Simulation summary

At the PBE level, Mn₃Fe₃Ge₂ in P6̄m2 (remark: doubtful: it includes the strain energy of another functional's geometry) shows a formation energy of -0.04 eV/atom. At the r2SCAN level, Ag2O in Fm-3m shows a formation energy of 0.08 eV/atom. Experiment gives Ag2O (Pn-3m) a formation enthalpy of -31 kJ/mol (298 K, Kubaschewski thermochemical tables). At the LDA level, MoGeSi in Cmcm shows a formation energy of -0.39 eV/atom. According to rSCAN, a two-dimensional (2D) nanosheet of Cd₂AsI (remark: doubtful: it includes the strain energy of another functional's geometry) has a formation energy of -0.37 eV/atom.